First-principles data

Crystal & Symmetry & experiment & Functional & Remark & Enthalpy of formation [eV/atom] \\
\hline
Sn$_2$Al$_4$Ca$_3$ & P$\bar{6}$2m, no. 189 & - & hybrid DFT (HSE06) & doubtful: it includes the strain energy of another functional's geometry & -0.4 \\
PbSiC & Imm2, no. 44 & - & rMS-RPBEl & - & 1.0 \\
V$_6$B$_3$C & Amm2, no. 38 & - & hybrid DFT (HSE06) & - & -0.8 \\
BaMg4Ga2Sn & P4/mmm & - & DFT-PBEsol & - & -0.3 \\
TlInS$_2$ & I4/mcm, no. 140 & - & hybrid DFT (HSE06) & doubtful: it includes the strain energy of another functional's geometry & -0.1 \\
AlSb & F-43m & formation enthalpy = -50.4 kJ/mol & r2SCAN+D3(BJ) & doubtful: it includes the strain energy of another functional's geometry & -0.2 \\
MnCoSi4 & P4/mmm & - & DFT (r2SCAN) & - & -0.2 \\
Rb$_3$SO$_4$F & P$\bar{4}$3m, no. 215 & - & DFT (r2SCAN) & - & -2.2 \\
Zn$_4$NiSc & P$\bar{6}$m2, no. 187 & - & OFR2 & - & -0.3 \\
Al$_2$CaBa$_2$As$_4$ & C2/m, no. 12 & - & OFR2 & - & -1.1 \\
Al$_3$NPAs & P3m1, no. 156 & - & vdW-DF3-opt2 & - & -0.6 \\
Cr$_2$YGeSi & I4mm, no. 107 & - & PET-OMat-S (machine-learned potential) & not the ground state & -0.4 \\
Na$_{2}$YScSeS$_{3}$ & No. 6 & - & DFT-PBEsol & - & -1.8 \\
RbSbTe$_2$ & R3m, no. 160 & - & PBEsol+D3 & doubtful: it includes the strain energy of another functional's geometry & -0.5 \\
CdMg$_2$I$_6$ & C2/m, no. 12 & - & DFT (LDA) & - & -1.2 \\
ScLaYAg & P4mm & - & DFT (LDA) & - & -0.1 \\